## Cr2GeC (space group R-3m), (10-14) slab
r2SCAN meta-GGA results
surface energy: 1.32 J/m²

## Li2Ni3O6 (space group C2/m)
r2SCAN meta-GGA results
largest atomic magnetic moment: 1.58 μB
saturation magnetisation μ_0M_s: 0.00 T
E(lowest non-FM order) − E(FM): -7 meV per magnetic atom

## BaO (space group F-43m)
r²SCAN+rVV10 results
B0: 54 GPa
measured: BaO (Fm-3m): bulk modulus 72 GPa (powder)

## V3Ni13Zn2 (space group Cmmm)
r2SCAN meta-GGA results
rigidity modulus: 91 GPa
Young's modulus (Y): 240 GPa